Simulation summary

Crystal	Space group	System	Theory	Result	measured
rhombohedral Y3MnAu5	R-3, rhombohedral	copper on the gold site (8-fold site), substituted fraction x = 1/20	r2SCAN	electronic density of states near the Fermi level (within about 0.4 eV) 0.558 states/eV per atom; spin polarization around the Fermi energy -4.31 %; total spin moment ms of the cell 16.57 μB; largest on-site spin moment 4.304 μB	-
hexagonal MnWN2	P6_3/mmc, hexagonal	-	PBEsol	electronic density of states near the Fermi level (within about 0.4 eV) 0.432 states/eV per atom; spin polarization around the Fermi energy -6.28 %; largest on-site spin moment 2.229 μB	-
hexagonal Ga2AlN2P	P6_3mc, hexagonal	silicon on the phosphorus site, substituted fraction x = 1/6	r2SCAN+SOC	electronic density of states near the Fermi level (within about 0.4 eV) 0.063 states/eV per atom	-
hexagonal Mn3Sn	P6_3/mmc, hexagonal	-	LDA	electronic density of states near the Fermi level (within about 0.4 eV) 1.415 states/eV per atom; spin polarization around the Fermi energy 46.24 %; largest on-site spin moment 1.426 μB	ordered moment 3 μB (for Mn, by neutron diffraction)